Simulation summary

Task: estimate the MACE-MPA-0 (machine-learned potential) result for ordered Ta0.25Nb0.75O2 (space group Cmmm, orthorhombic).
Answer: Hill-averaged shear modulus G_H 75.38 GPa, Hill-averaged Young's modulus 204.7 GPa, isotropic Poisson ratio (VRH) 0.357, v_L (polycrystal) 7.141 km/s, polycrystalline shear wave velocity 3.363 km/s and Debye temperature Θ_D from the average sound velocity 489.5 K

Q: What does rev-vdW-DF2 give for an As-on-S substitution (AsS) in WSSe (space group P-3m1, trigonal) ((0001) biaxial strain ε_∥ = +1.5% (ordered-cell indexing), 1 of 8 sublattice sites)?
A: The substitution energy E_sub is 2.19 eV.

Task: estimate the hybrid DFT (HSE06) result for β-silicon nitride.
Answer: calculated energy gap 5.76 eV
In experiments on Si3N4 (amorphous), the band gap is 5.0 eV (approximate value).

Task: estimate the DFT (PBEsol) result for a Zn-on-Ni substitution (ZnNi) in gaspéite (nickel carbonate) (1/8 substitution).
Answer: net spin magnetisation per cell 2.001 Bohr magnetons and highest spin magnetic moment among all atomic sites 1.529 Bohr magnetons

Task: estimate the DFT (PBE) result for Al substituting for Ni in NiO (space group Fm-3m) (1 in 16) (remark: not the ground state).
Answer: electronic density of states near the Fermi level (within about 0.4 eV) 0.492 states/eV per atom, spin polarization around the Fermi energy -27.39 %, net spin magnetisation per cell 27.48 Bohr magnetons and highest spin magnetic moment among all atomic sites 1.506 Bohr magnetons

Q: What does DFT (PBEsol) give for a (110) slab of Ru-Co-Pt-Ni compound RuCoPtNi (space group P4mm, tetragonal) (7.4 Å thick film)?
A: The mean nearest-neighbor separation is 2.465 Å, the z_max − z_min of the slab's atomic positions is 5.641 Å and the separation of the closest pair of atoms is 2.419 Å.

Task: estimate the PBE+D3(BJ) result for diphosphorus triselenide (space group C2/m, monoclinic).
Answer: lattice parameter along the a axis 13.06 Å, unit-cell edge length b 3.578 Å, c 9.030 Å, D_calc 4.715 g/cm3, mean nearest-neighbor separation 2.378 Å and interaxial angle β in the conventional cell 93.85 degrees

Q: What does MACE-MPA-0 (machine-learned potential) give for the Fe-Co-Ni-Pd compound Fe3Co3NiPd2 (space group P31m, trigonal)?
A: The ΔE_f is 0.07 eV per atom.

Q: What does LAK give for S substituting for N (site 1 of 2) in Ga3N2As (space group P3m1) (1 in 8)?
A: The electronic density of states near the Fermi level (within about 0.4 eV) is 0.096 states/eV per atom.

Q: What does optB88-vdW give for Ga3AlIn2N6 (gallium aluminum indium nitride) (space group P31m, trigonal)?
A: The effective mass of electrons is 0.15 m_0.

Q: What does rVV10 give for Pt3TeSe5 (space group P3m1, trigonal) (remark: doubtful: it includes the strain energy of another functional's geometry)?
A: The ΔE_f is -0.33 eV per atom.

Task: estimate the vdW-DF-C09 result for the (110) surface of RbInS2 (space group I-42d) (5.2 Å film) (remark: doubtful: it includes the strain energy of another functional's geometry).
Answer: E_surf 0.31 J/m^2

Q: What does DFT (r2SCAN) give for a neutral Si vacancy (VSi) (site 3 of 4) in ordered Sn0.2Si0.8C (space group Cm, monoclinic) (vs. pure elements, 30 atoms/cell) (remark: doubtful: it includes the strain energy of another functional's geometry)?
A: The defect formation enthalpy ΔH_f is 7.82 eV.

Q: What does DFT (PBE) give for a nanosheet of ordered AlTa0.75Nb0.25Te4 (remark: doubtful: it includes the strain energy of another functional's geometry)?
A: The mixing enthalpy ΔH_mix with respect to AlNbTe4 and AlTaTe4 in the same 2D structure is -0.259 meV/atom.

Q: What does WC give for neutral Li at an interstitial site (Li_i) in ordered CdS0.4Se0.2Te0.4 (space group Cm, monoclinic) (30 atoms/cell) (remark: doubtful)?
A: The net spin magnetisation per cell is 0.428 Bohr magnetons and the highest spin magnetic moment among all atomic sites is 0.041 Bohr magnetons.

Task: estimate the rigid-ion Morse (force field) result for 2H-ScCuO2.
Answer: volume 12.7 Å³/atom
In experiments on it, the volume is 12.79 Å³/atom (300 K, diffraction).

Task: estimate the PET-MAD-S 1.6 (machine-learned potential) result for a neutral Te vacancy (next to 3 W) in NbWTe4 (space group P-6m2) (24-atom cell, from the pure elements) (remark: doubtful: it includes the strain energy of another functional's geometry).
Answer: defect formation enthalpy ΔH_f 3.13 eV

Task: estimate the DFT (PBEsol) result for neutral Br on the P site (BrP) in Hg2PBr (space group R3m, rhombohedral) (28 atoms/cell) (remark: doubtful).
Answer: electronic density of states near the Fermi level (within about 0.4 eV) 0.022 states/eV per atom

Q: What does DFT (PBEsol) give for the (001) surface of strontianite (SrCO3) (space group Pnma) (8.4 Å film)?
A: The mean nearest-neighbor separation is 1.533 Å, the z_max − z_min of the slab's atomic positions is 7.044 Å and the separation of the closest pair of atoms is 1.282 Å.

Task: estimate the SevenNet-0 (machine-learned potential) result for a neutral N interstitial (N_i) in zinc germanium nitride (space group R3m, rhombohedral) (vs. pure elements, 28 atoms/cell).
Answer: defect formation enthalpy ΔH_f 2.43 eV

Q: What does SevenNet-0 (machine-learned potential) give for Sn substituting for Ti in RbKTiCl6 (space group F-43m) (1 in 4)?
A: The substitution energy E_sub is 2.94 eV.

Q: What does r²SCAN+rVV10 give for a sheet of 1T-TaS2 (space group P-3m1) (1 layer)?
A: The calculated energy gap is 0.00 eV.

Task: estimate the DFT (LDA) result for a (010) slab of Pb2TiSnO6 (lead titanium tin oxide) (space group Amm2, orthorhombic) (12.0 Å thick film).
Answer: calculated energy gap 1.92 eV

Q: What does DFT (PBE) give for ordered Hg0.2Zn0.8Te (space group Cm, monoclinic)?
A: The lattice parameter along the a axis is 7.680 Å, the unit-cell edge length b is 4.434 Å and the c is 18.33 Å.